{"compound": "trigonal Te", "space_group": "P3121", "method": "LDA", "cell volume per atom [Å^3/atom]": 31.0, "experiment": "volume = 33.99 Å³/atom (diffraction)"}